DFT results

phenacite-type Ge3N4, (0001) surface, 6.2 Å thin film by GGA-PBEsol → electron affinity 5.13 eV
tetragonal CrB by GGA-PBEsol → volume 8.1 Å³ per atom [measured: CrB (Cmcm): volume = 8.55 Å³/atom (diffraction)]
Ga2AlP2As [Imm2], (010) surface, 7.8 Å thin film by RPBE (remark: doubtful: it includes the strain energy of another functional's geometry) → surface energy 0.60 J/m²
AsSbSTe2, neutral S-on-As antisite in a sheet, under +1.5% of biaxial strain in its plane, 35-atom cell, from the pure elements by SevenNet-l3i5+D3(BJ) (machine-learned potential) → defect formation energy 0.26 eV
Hf2ZrSi3N8 [P1] by GGA-PBEsol → volume 11.5 Å³ per atom
HP3-SiS2, (110) surface, 9.5 Å thin film by GGA-PBE → ionization potential 6.70 eV
Ti6C5N [C2/m], (010) surface, 9.0 Å thin film by DFT-LDA → work function 4.33 eV
HfZrN2 [P4/mmm], (110) surface, 4.6 Å thin film by GGA-PBEsol → work function 2.81 eV
FeCo2Pt [Pmmm] by MACE-MPA-0 (machine-learned potential) (remark: without LO-TO splitting) → top optical phonon 204 cm⁻¹
KPt2Se3 [R-3m], neutral vacancy on the Se sublattice (V_Se), 24 atoms per supercell, pure elements as reference by GGA-PBE → defect formation energy 2.58 eV
WMo3N2 [Imm2], (100) surface, 6.3 Å thin film by r2SCAN+rVV10 → work function 4.03 eV
Si2GeSn [R3m], Al incorporated on the Si sublattice (Al_Si) (next to 1 Ge and 3 Sn), 1 in every 14 substituted by r²SCAN → calculated gap between filled and empty levels 0.000 eV